DFT results

rVV10 run on ThSi2-type BaGe2 (I41/amd) finished: a = 4.838 Å, lattice parameter c = 15.040 Å; vs lab value: a = 4.769, c = 14.737 Å
rev-vdW-DF2 run on thallous telluride (C2/c) finished: a = 15.913 Å, lattice parameter b = 9.050 Å, lattice parameter c = 31.492 Å, β = 100.35 deg
r2SCAN+D4 run on indium orthovanadate (Cmcm) finished: a = 5.741 Å, lattice parameter b = 8.469 Å, lattice parameter c = 6.621 Å; vs lab value: a = 5.765, b = 8.542, c = 6.592 Å (diffraction, on the paper's own axes)
LAK run on ZnCr2Se4 (Fd-3m) finished: a = 10.699 Å; vs lab value: a = 10.443 Å (cubic)
r2SCAN+D4 run on tin arsenide (Sn4As3) (R-3m) finished: a = 4.093 Å, lattice parameter c = 36.153 Å; vs lab value: a = 4.09, c = 36.06 Å (laitakarite type)
r2SCAN+D3 run on tetragonal uranium disilicide finished: a = 3.921 Å, lattice parameter c = 14.327 Å; vs lab value: a = 3.98 Å (X-ray diffraction)
r2SCAN run on calcite-type gallium orthoborate finished: a = 4.572 Å, lattice parameter c = 14.198 Å; vs lab value: a = 4.571, c = 14.192 Å (single crystal, 293 K, single-crystal X-ray diffraction)
r2SCAN run on chalcopyrite silver indium ditelluride finished: a = 6.524 Å, lattice parameter c = 12.823 Å; vs lab value: a = 6.43, c = 12.59 Å (chalcopyrite)
HSEsol run on alunite (KAl3(SO4)2(OH)6) finished: a = 6.947 Å, lattice parameter c = 17.091 Å; vs lab value: a = 6.982, c = 17.32 Å (alunite)
r2SCAN+D3 run on alpha-tungsten monoboride finished: a = 3.118 Å, lattice parameter c = 16.835 Å; vs lab value: a = 3.11, c = 16.92 Å (tetragonal)
rVV10 run on Th3P4-type La3Te4 finished: a = 9.793 Å; vs lab value: a = 9.621 Å (Th3P4 type)
rVV10 run on sodium aluminum fluoride (Na5Al3F14) (P4/mnc) finished: a = 7.032 Å, lattice parameter c = 10.439 Å; vs lab value: a = 7.02, c = 10.38 Å (K7_5)
rVV10 run on H-phase Ti2CS finished: a = 3.228 Å, lattice parameter c = 11.317 Å; vs lab value: a = 3.209, c = 11.21 Å (Ti4C2S2 type, 298 K)
RPBE run on lead manganese oxide (Pb2MnO4) (P-42_1c) finished: a = 13.323 Å, lattice parameter c = 5.258 Å; vs lab value: a = 12.773, c = 5.142 Å (diffraction)
revTPSS run on potassium metasilicate (P2_1/c) finished: a = 6.303 Å, lattice parameter b = 13.015 Å, lattice parameter c = 15.794 Å, β = 107.12 deg
r2SCAN0 run on KIn(TeO3)2 (Pnma) finished: a = 13.352 Å, lattice parameter b = 5.813 Å, lattice parameter c = 8.269 Å; vs lab value: a = 13.304, b = 5.834, c = 8.251 Å (298 K, diffraction, on the paper's own axes)
vdW-DF2 run on CrB-type scandium monosilicide finished: a = 4.061 Å, lattice parameter b = 10.011 Å, lattice parameter c = 3.721 Å; vs lab value: a = 3.988, b = 9.882, c = 3.659 Å (powder, experimental cell quoted from ICSD 42946, on the paper's own axes)
PBEsol run on Ni3B (Pnma) finished: a = 5.131 Å, lattice parameter b = 6.546 Å, lattice parameter c = 4.332 Å; vs lab value: a = 5.227, b = 6.613, c = 4.39 Å (powder XRD, on the paper's own axes)
r2SCANh run on Cs2HgSe2 (Pbam) finished: a = 8.315 Å, lattice parameter b = 10.469 Å, lattice parameter c = 4.792 Å; vs lab value: a = 8.185, b = 10.33, c = 4.711 Å (100 K, diffraction, on the paper's own axes)
revPBE+D3 run on monoclinic NiP2 (C2/c) (remark: D3 may have made this false) finished: a = 6.131 Å, lattice parameter b = 5.564 Å, lattice parameter c = 5.569 Å, β = 120.18 deg; vs lab value: a = 6.374, b = 5.616, c = 5.629 Å (single crystal, 100 K, single-crystal X-ray diffraction, on the paper's own axes)
r2SCAN run on Li2GeO3 (Cmc21) finished: a = 9.583 Å, lattice parameter b = 5.449 Å, lattice parameter c = 4.852 Å; vs lab value: a = 9.634, b = 5.481, c = 4.843 Å (diffraction, on the paper's own axes)
revPBE run on diaspore (aluminium oxide hydroxide) (Pnma) finished: a = 9.588 Å, lattice parameter b = 2.891 Å, lattice parameter c = 4.490 Å; vs lab value: a = 9.421, b = 2.845, c = 4.401 Å (diffraction, on the paper's own axes)
PBE run on B2 CoAl (Pm-3m) finished: a = 2.853 Å; vs lab value: a = 2.855 Å (CsCl type)
vdW-DF-cx run on wurtzite-stannite Cu2CdSiS4 finished: a = 7.581 Å, lattice parameter b = 6.408 Å, lattice parameter c = 6.226 Å; vs lab value: a = 7.609, b = 6.481, c = 6.249 Å (single crystal, 296 K, single-crystal XRD, on the paper's own axes)